{"formula": "cubic CaTiO3", "sg": "Pm-3m", "measured": "CaTiO3 (Pnma): volume = 11.18 Å³/atom (diffraction)", "xc": "LAK", "volume [A^3/atom]": 11.7}
{"formula": "tetragonal NaTaO3", "measured": "NaTaO3 (orthorhombic, Pnma): band gap = 4.1 eV (direct)", "xc": "PBE0", "remark": "doubtful: the step to a band edge, which was taken from another method's bands, may not hold here", "calculated energy band gap [eV]": 4.52}